Calculated properties

compound & symmetry & functional & mean atomic volume [Å3/atom] & experimental value \\
\hline
SrVO3 & I4/mcm & r2SCAN+U & 11 & SrVO3 (Pm-3m): volume = 11.35 Å³/atom (diffraction) \\
Au$_2$Pd$_3$Mg$_3$ & No. 47 & r2SCAN & 16 & - \\
C$_7$H$_4$Ag$_2$O$_6$S & No. 2 & r2SCAN+rVV10 & 11 & volume = 11.41 Å³/atom (295 K, diffraction) \\
Ag$_2$EuGeSe$_4$ & No. 23 & r2SCAN+rVV10 & 25 & - \\
PtIrRhTi & No. 47 & r2SCAN & 14 & - \\
SnRbP$_2$S$_7$ & No. 5 & r2SCAN+rVV10 & 26 & - \\
Au3In & Pm-3m & r2SCAN & 18 & Au3In (Pmmn): volume = 17.98 Å³/atom (diffraction) \\
ZnRu$_2$Mo & No. 123 & r2SCAN & 14 & - \\
FeCdNa$_2$Cl$_6$ & No. 1 & r2SCAN+U & 23 & - \\
AuPt$_6$Cr & No. 123 & r2SCAN & 15 & - \\
MnPb$_2$O$_4$ & No. 114 & r2SCAN+U & 15 & volume = 14.98 Å³/atom (diffraction) \\
Sn$_4$Ag$_4$Ca$_3$ & No. 71 & r2SCAN & 24 & - \\
CoFr$_3$Br$_5$ & No. 140 & r2SCAN+U+rVV10 & 40 & - \\
Ni2MnIn & I4/mmm & r2SCAN & 14 & Ni2MnIn (Fm-3m): volume = 14.01 Å³/atom (diffraction) \\
ZnNiCa & No. 12 & r2SCAN & 19 & - \\
RuLa$_3$Ca & No. 8 & r2SCAN & 36 & - \\